First-principles data

Calculations on the (111) facet of fluorite CdF₂ (space group Fm3̄m) (15.6 Å film) with rVV10 yield a calculated bandgap of 2.9 eV. Experimentally, bulk CdF2 (cubic fluorite, Fm-3m) has a band gap of 8.0 eV.

Calculations on the (001) facet of ZrOSe (space group P2₁3) (8.7 Å film) with HSE03 yield a calculated bandgap of 2.1 eV.

Calculations on WTaN₂ (space group P6̄m2) with DFT (PBEsol) yield a calculated bandgap of 0.0 eV.

Calculations on the (0001) facet of beta-Si₃N₄ (space group P6₃/m) (5.9 Å film) with DFT (LDA) yield a calculated bandgap of 2.3 eV. As measured, bulk Si3N4 (amorphous) has a band gap of 5.0 eV (298 K).

Calculations on a sheet of Ni2SeTe (space group R3m) (4 layers) with optB88-vdW yield a calculated bandgap of 0.0 eV.

With HSE06@PBE, we obtain for the (112̄0) facet of ordered AlP₀.₅As₀.₅ (space group R3m) (17.8 Å film) a calculated bandgap of 1.7 eV.

With HSE06@PBE, we obtain for a 2D slab of orthorhombic GeS (1 layer) a calculated bandgap of 2.3 eV. Experiment gives GeS (Pnma) a band gap of 1.6 eV (nanostructure, 60 layers, absorption edge).

With LDA (VWN), we obtain for a (100)-oriented film of MoTa (about 10 Å thick, with Nb for the outermost Ta) a calculated bandgap of 0.0 eV.

With DFT (PBEsol), we obtain for Cr12CdHgGe2 (space group Fm-3) a calculated bandgap of 0.0 eV.

With PBE+D3(BJ), we obtain for a 2D slab of ordered Mg₀.₅Zn₀.₅Cl₂ (space group C2/m) (2 layers) a calculated bandgap of 4.5 eV.

With HSE06@PBE, we obtain for GaAl4As5 (space group Cm) a calculated bandgap of 2.1 eV.

With LAK, we obtain for rock-salt InN (space group Fm-3m) a calculated bandgap of 0.5 eV. In experiments on InN (P63mc), the band gap is 0.7 eV (approximate).

Calculations on ZrPtS2Se2 (space group Pm) with r²SCAN+D3(BJ) yield a calculated bandgap of 0.7 eV.

Calculations on Ga₂InPSbAs (space group P1) with HSE06@PBE yield a calculated bandgap of 0.8 eV.

Calculations on the (0001) facet of corundum-type Ti₂O₃ (space group R3̄c) (9.3 Å film) with AM05 yield a calculated bandgap of 0.0 eV. As measured, bulk Ti2O3 (corundum, R-3c) has a band gap of 0.1 eV (earlier experiment).

With r²SCAN+rVV10, we obtain for ZrSSe (space group R3m) a calculated bandgap of 0.3 eV. In the lab, ZrSSe (P-3m1) shows a band gap of 1.46 eV (single crystal, n-type, approximate).

Calculations on the (001) facet of beta-RuP₄ (18.8 Å film) with DFT (LDA) yield a calculated bandgap of 0.4 eV. In the lab, bulk RuP4 (h, triclinic, P-1) shows a band gap of 0.64 eV (powder, 400 to 550 K, thermal gap, twice the resistivity activation energy, resistivity vs temperature).

With DFT (PBEsol), we obtain for the (010) facet of NbTiB₂ (space group Amm2) (6.5 Å film) a calculated bandgap of 0.0 eV.

With DFT (r2SCAN), we obtain for NaLiCu2Hf4Se10 (space group Amm2) a calculated bandgap of 0.8 eV.

Calculations on the (010) surface of InAlO3 (space group Cc) (12.1 Å film) with hybrid DFT (HSE06) yield a calculated bandgap of 3.7 eV.

With rev-vdW-DF2, we obtain for the (010) surface of RuNiGe2 (space group Pmn21) (17.0 Å film) a calculated bandgap of 0.0 eV.

With PW91, we obtain for ordered Mg₀.₇₅Zn₀.₂₅O (space group Amm2) a calculated bandgap of 2.4 eV.

With HSE06@PBE, we obtain for the (112̄0) facet of ordered Ga₀.₅Al₀.₅As (space group P3m1) (4.0 Å film) a calculated bandgap of 2.6 eV.

With GLLB-SC, we obtain for the (110) facet of chalcopyrite AlCuSe₂ (space group I4̄2d) (3.9 Å film) a calculated bandgap of 4.5 eV. Experimentally, bulk AlCuSe2 (chalcopyrite, I-42d) has a band gap of 2.7 eV (298 K).